HfO2, film with its surfaces parallel to the (100) planes, about 7 Å thick | HSE06 | IP 6.81 eV
SnSi2 in P-3m1, (11-20) face, 6.2 Å film, hydrogen-capped | HSE06 | IP 5.27 eV
alpha-GeSe in Pnma, isolated sheet, 2 layers | LDA | IP 4.78 eV; vs experiment: GeSe (orthorhombic (GeS-type, Pnma)): ionisation energy = 5.47 eV (photoemission)
ordered Hf0.5Zr0.5S2 in C2/m, isolated sheet, 2 layers | PBE+D3(BJ) | IP 6.33 eV
W2MoS6 in Cm, isolated sheet, 3 layers | PBE+D3(BJ) (remark: doubtful) | IP 5.07 eV
ordered InP0.2As0.8 in R3m, (11-20) face, 8.6 Å film | PBEsol | IP 4.97 eV
ZnSiN2 in P3m1, (11-20) surface, 7.6 Å film | PBEsol | IP 5.25 eV
WS2 in P63/mmc, sheet, 3 layers | rev-vdW-DF2 | IP 5.26 eV; vs experiment: WS2 (R3m): ionisation energy = 5.74 eV (film, 1 layer)
Sr2Ca2SiGe in Pmn2_1, (1 0 0) face, 9.8 Å film | HSE06@PBE | IP 3.06 eV
Na2Te, (110) film, about 8 Å thick, with K for the outermost Na | PBE+D3(BJ) | IP 3.55 eV
CdZnSSe in P3m1, (11-20) face, 8.2 Å film | PW91 | IP 6.08 eV
TlGaSe2 in I4/mcm, (100) surface, 3.9 Å film | PBE | IP 5.47 eV
ordered Hf0.5Ti0.5S2 in Pc, (0 1 0) face, 12.4 Å film | revPBE | IP 6.02 eV
BiSbTe3 in R-3m, isolated sheet, 1 layer | PBE+D3(BJ) | IP 5.05 eV
Bi6Te6SeS2, sheet | HSE06 | IP 5.97 eV
TiSiC2 in P6_3mc, (11-20) face, 4.8 Å film | PBEsol | IP 4.23 eV